Simulation summary

Crystal  Space group  System  Theory  Remark  Result  experiment
Ba₁₆Sc₇TiMo₈O₄₈  Fmm2  -  r²SCAN+U  -  bulk modulus 155 GPa  -
C2SO4F4  P21/c  -  HSE06  -  theoretical least direct gap 8.50 eV  -
BeGeN₂(0 1 0)  Pmc2₁  -  r2SCAN  -  surface energy 1.2 J/m²  -
orthorhombic La₂CoO₄  Cmce  ion: O, by: vacancy, directions: 1  r²SCAN (on a learned potential's structures, which DFT didn't relax again where its forces were small, with any size correction from that potential's own relaxations)  here with no correction for the supercell's size  migration barrier for O by vacancies along the easiest path 0.76 eV  -
PdInSb  P4₂/mmc  -  r²SCAN+rVV10  -  volume 22 Å³ per atom  -
PdTl  P6₃/mmc  -  r2SCAN  -  theoretical band gap 0.0 eV  -
Zr3N4  Pnma  -  HSE06  -  theoretical least direct gap 1.99 eV; theoretical band gap with spin-orbit coupling 1.97 eV  band gap 1.8 eV (optical absorption); Zr3N4 (cubic Th3P4 type, I-43d): band gap 1.6 eV (direct; spectroscopy combined with theory, soft X-ray spectroscopy)
Ti₃MoGa₂(11-20)  P-3m1  -  r2SCAN  -  work function 4.5 eV  -
Mg4TiN4  P-1  -  r2SCAN  -  density 3.13 g/cm³; energy above competing phases 34 meV/atom; cohesive energy 4.58 eV/atom  -
GeVO₄  I4₁md  -  r²SCAN+U  -  shear modulus 142 GPa; Young's modulus 360 GPa  -
Pd₃Cu  R-3m  -  r2SCAN  the magnetic order is undecided  net magnetic moment 0.2 μB per atom  -
romarchite (tin monoxide)  -  -  r2SCAN  -  density 6.25 g/cm³; cohesive energy 4.41 eV/atom  density 6.45 g/cm³ (tP4), cohesive energy 837.1 kJ/mol, or 4.338 eV per atom (atomisation enthalpy at 298 K)
TmNi3Ga2  P6/mmm  (0001) surface  r2SCAN  -  adsorption energy of whole H2S in r2SCAN -0.91 eV  -
CdAsP  P4₃2₁2  -  r2SCAN  -  volume 26 Å³ per atom  -
yttrium pyrogermanate  C2/m  -  r2SCAN  -  volume 14 Å³ per atom  Y2Ge2O7 (P43212): volume 13.01 Å³/atom (295 K, diffraction)
CuHgAuSnTe4  I-4  -  r²SCAN+rVV10  -  shear modulus 17 GPa; Young's modulus 46 GPa  -
Ga₃AlN₄  Pm  -  the study of doping limits (r²SCAN, against HSE06's band edges)  -  n-type doping limit below the conduction-band bottom -0.84 eV; p-type doping limit above the valence-band top 0.27 eV; lower doping limit -0.84 eV  -
CaLaScSi₂  P4/mbm  -  r2SCAN  -  density 3.75 g/cm³; energy above competing phases 100 meV/atom; cohesive energy 4.53 eV/atom; states at Fermi level 0.23 per eV per atom  -
SrMg₂N₂(10-11)  P-3m1  -  r2SCAN  -  surface energy 0.8 J/m²  -
LiTlTe  P4/nmm  elements: metals  r²SCAN+rVV10  another defect is cheaper  energy of the cheapest swap of two unlike atoms 1.18 eV  -
BaSiO3  R-3m  -  r2SCAN  -  shear modulus 95 GPa; Young's modulus 236 GPa  -
Ti2GeO6  Ibam  -  r2SCAN  -  formation energy -2.7 eV per atom  -
monoclinic germanium phosphide  C2/m  -  r²SCAN+rVV10  -  exfoliation energy 18.6 meV/Å²; exfoliation energy without the dispersion term 3.44 meV/Å²  -
Ta₃Fe₈Al(10-11)  P3m1  -  r2SCAN  -  surface energy 2.7 J/m²  -
Mg₂Ga₂SeS₄  P-3m1  -  the RPA on parting layers (on PBEsol's orbitals, with r²SCAN+rVV10's spacing and relaxation)  -  exfoliation energy by the RPA 13.4 meV/Å²  -
CaPd2As2  I4/mmm  -  r2SCAN  -  bulk modulus 98 GPa  -
KCdI₃  Pnma  -  HSE06  -  theoretical band gap 3.2 eV  -
RbY3Pt8  R3m  -  PBEsol  -  density 14.20 g/cm³; states at Fermi level 0.75 per eV per atom  -
Bi3InTe6  R3m  (0001) surface  r²SCAN+rVV10  from the mean of two unlike faces  semilocal electron affinity 5.00 eV; semilocal ionisation energy 5.29 eV  -
V₅CAs₃(0001)  P6₃/mcm  -  r2SCAN  -  surface energy 1.2 J/m²  -
Rb₂(N₃)Br  P4/mbm  -  r²SCAN+rVV10  -  volume 23 Å³ per atom  -
La₄Sb₃Cl  I4/mmm  -  r²SCAN+rVV10  -  formation energy -1.6 eV per atom  -